Computed values

MACE-MPA-0 (machine-learned potential) predicts that rhombohedral ScLa2FeO6 [R-3, No. 148] (remark: not the ground state) has a Γ-point frequency of the computational cell's topmost phonon branch of 595.5 1/cm.
PBE predicts that neutral Hg on the Sb site in hexagonal KHgSb [P6_3/mmc, No. 194] (24-atom cell, μ_i = μ_i(pure element)) (remark: doubtful) has a defect formation energy of 0.67 eV.
vdW-DF-C09 gives P substituting for S (site 5 of 5) in Sn4S5Se3 [P1] (1 in 10) a net μ_spin per cell of 0.998 Bohr magnetons and a maximum spin magnetic moment on a single atom of 0.376 Bohr magnetons.
rVV10 predicts that monoclinic ZrHfBr5Cl [Cm, No. 8] has a calculated bandgap of 0.00 eV.
PBE gives CdSnMoO6 [P312] an elastic stiffness coefficient c13 of 58.75 GPa, an elastic stiffness coefficient c33 of 107.5 GPa, an elastic stiffness coefficient c44 of 22.01 GPa, a Poisson's ratio (Hill) of 0.349, a v_L (polycrystal) of 5.040 km/s and a v_t (polycrystal) of 2.428 km/s.
vdW-DF-cx predicts that θ-Al2Cu(101) [I4/mcm, No. 140] (slab thickness = 5.6 Å) has a work function φ of 4.34 eV.
PBE gives Fe substituting for Zr in cubic BaZrO3 [Pm-3m] (25% Fe) a net μ_spin per cell of 4.001 Bohr magnetons and a maximum spin magnetic moment on a single atom of 3.321 Bohr magnetons.
rev-vdW-DF2 predicts that a Bi-for-Te substitution (next to 3 W) in hexagonal ordered W0.5Mo0.5Te2 [P-6m2, No. 187] (with 6.25% bismuth) has a cell parameter a of 3.528 angstrom, a lattice parameter c of 14.12 angstrom, an average of the 3 shortest interatomic distances from the doping site of 2.885 angstrom and a change in cell volume per atom of -0.162 %.
LDA gives chalcopyrite silver gallium ditelluride an elastic stiffness coefficient c44 of 26.84 GPa, a Poisson's ratio (Hill) of 0.338, a v_L (polycrystal) of 3.615 km/s, a v_t (polycrystal) of 1.788 km/s and a θ_D^el of 194.6 K. When it is measured, the longitudinal speed of sound is 2.99 km/s and the Debye temperature is 212 K (chalcopyrite).
WC predicts that hexagonal LuOs2 [P6_3/mmc, No. 194] (remark: doubtful: it includes the strain energy of another functional's geometry) has a formation enthalpy of -0.34 eV atom⁻¹.
revPBE predicts that Pt3PdSi4 [Pm] has a density of states within about 0.4 eV of the Fermi energy of 0.246 states/eV per atom.
r²SCAN predicts that trigonal ordered Mg0.5Zn0.5Se(11-20) [P3m1, No. 156] (slab thickness = 8.3 Å) has an electron affinity (EA) of 3.32 eV.
PBEsol gives rhombohedral dialuminum trisulfide (Al2S3) [R-3c, No. 167] an elastic stiffness coefficient c44 of 51.99 GPa, a Poisson's ratio (Hill) of 0.269, a v_L (polycrystal) of 7.803 km/s, a v_t (polycrystal) of 4.389 km/s and a θ_D^el of 564.5 K.
PBEsol gives fcc palladium(001) (slab thickness = 13.8 Å) a density of states within about 0.2 eV of the Fermi energy of 2.266 states/eV per atom.
PBE predicts that rhombohedral nickel trialuminide (NiAl3) [R-3m, No. 166] has a density of states within about 0.2 eV of the Fermi energy of 0.318 states/eV per atom and a Fermi velocity averaged over the Fermi surface of 6.608 10⁵ m/s.
HSE06@PBE predicts that wurtzite gallium monophosphide has a calculated minimum direct band gap of 2.030 eV. When GaP (P63mc) is measured, the band gap is 2.19 eV (nanostructure, film, 10 K, photoluminescence excitation).